Compound	Symmetry	Case	Functional	Result	measured
Cu-Zn-Bi compound Cu₆ZnBi	Pmm2	-2% biaxial strain in the (010) plane	DFT-r2SCAN	longest Cu bond length in the first coordination shell 3.427 Å; strain perpendicular to the (010) plane 4.279 %	-
Cu-Pd-Ni-Sn compound Cu₄PdNiSn₂	Pmm2	-1% biaxial strain in the (001) plane	DFT (LDA)	electronic DOS in a window of about ±0.2 eV centered on the Fermi energy 0.386 states/eV per atom	-
In₂Ga₂P₃Sb	Cm	-	DFT-PBEsol	length of lattice vector a 13.70 Å; unit cell dimension b 4.088 Å; unit-cell edge length c 7.146 Å; theoretical density 4.920 g/cm3; avg. NN distance rNN 2.446 Å; conventional-cell β 100.1 degrees	-
tetragonal YOCl	P4/nmm	+3% biaxial strain in the (001) plane	HSE06@PBE	calculated Eg (direct) 6.759 eV	-
Hf-Mo-Pt compound HfMoPt₈	P1̄	-	DFT-PBEsol	calculated E_gap 0.00 eV	-
NbCrCN	P3m1	-	DFT-r2SCAN	volume 9.7 A^3/atom	-
Ta-Rh-Co compound TaRhCo₂	P4/mmm	-	BLYP	electronic DOS in a window of about ±0.2 eV centered on the Fermi energy 0.830 states/eV per atom; average Fermi velocity 3.225 10⁵ m/s	-
hcp Hf	P63/mmc	-	SCAN	calculated E_gap 0.00 eV	band gap 0 eV (a metal, no gap)
OsAl2	I4/mmm	+0.8% biaxial strain in the (001) plane	DFT-PBEsol	energy relative to the unstrained structure 2.141 meV per atom; average in-plane stress (tensile positive) 3.076 GPa	-
magnesium cadmium calcium sulfide Mg₂CdCaS₄	Cm	-	DFT-r2SCAN	CBM effective mass 0.28 m₀	-
hafnium palladium cobalt silicide HfPdCo₂Si₄	Pm	at 8 GPa	DFT-PBEsol	length of lattice vector a 4.245 Å; unit cell dimension b 4.030 Å; unit-cell edge length c 6.011 Å; theoretical density 8.327 g/cm3; avg. NN distance rNN 2.302 Å; average of the 16 shortest interatomic distances from the Hf site 2.894 Å	-
titanium molybdenum nitride TiMoN₂	P3̄m1	-	PET-OMat-S (machine-learned potential)	G_VRH 182.3 GPa; modulus of elasticity (Hill average) 454.4 GPa; elastic stiffness constant C11 478.5 GPa; elastic stiffness constant C12 154.4 GPa; elastic stiffness constant C13 209.0 GPa; elastic stiffness constant C33 624.2 GPa	-